First-principles data

Calculations on the (10-11) surface plane of trigonal sodium bismuthide (Na3Bi) (P-3c1) (thickness t = 10.3 Å) with r2SCAN+D4 yield a calculated band gap of 0.27 eV. Experimentally, Na3Bi (P63/mmc) has a band gap of 0.3 eV (film, 2 layers, 5 K, scanning tunnelling spectroscopy).

With r2SCAN, we obtain for Nb6Mo6Pb2SiGe (R3) an electronic DOS in a window of about ±0.4 eV centered on the Fermi energy of 0.439 states/eV per atom and an excess enthalpy over a mechanical mixture of R3 Nb3Mo3PbGe and R3 Nb3Mo3PbSi of -0.824 meV atom⁻¹.

Calculations on a neutral Li interstitial in CsClF6 (R-3) (24-atom cell) with r2SCAN yield a total magnetic moment per cell of 1 μB and a maximum local spin moment of 0.421 μB.

Calculations on lithium on a lattice site (12-fold site) in beta-tungsten (site fraction 1/32) with MS2 yield an electronic DOS in a window of about ±0.4 eV centered on the Fermi energy of 0.462 states/eV per atom.

Calculations on In6P2As3Sb (Pmm2) with SCAN+rVV10 yield an atomic volume of 28.1 Å³ per atom.

With HSE06, we obtain for titanium on the chromium site in monoclinic CrPd3Au2 (P2/m) (site fraction 1/4) an electronic DOS in a window of about ±0.4 eV centered on the Fermi energy of 0.339 states/eV per atom, a spin polarization near E_F of -4.26 %, a total magnetic moment per cell of 3.522 μB and a maximum local spin moment of 3.780 μB.

Calculations on orthorhombic Al2VO5(001) (Cmcm) (thickness t = 14.3 Å) with HSE06 (remark: doubtful) yield a conduction band minimum below the vacuum level of 5.67 eV.

Calculations on a neutral H interstitial in RbLiSnF6 (P312) (27-atom cell) with HSE06 yield a largest displacement of a host atom of 1.657 Å.

With HSE12, we obtain for tetragonal UCu2Ge2(100) (I4/mmm) (thickness t = 4.0 Å) an electron work function of 4.45 eV.

With r2SCAN, we obtain for cubic Sr4Ag3AuBi4 (P-43m) a ΔH_f of -0.69 eV atom⁻¹.

With PET-OMAD-S (machine-learned potential), we obtain for a neutral silver antisite on the lanthanum site (17-fold site) in monoclinic La3Ag5Zn6 (C2/m) (28-atom cell, μ_i = μ_i(pure element)) a defect formation enthalpy ΔH_f of 1.93 eV.

With optPBE-vdW, we obtain for orthorhombic potassium niobium oxide a calculated largest gap near E_F of 2.124 eV and a calculated energy of the lowest unoccupied state relative to the highest occupied state of 2.124 eV.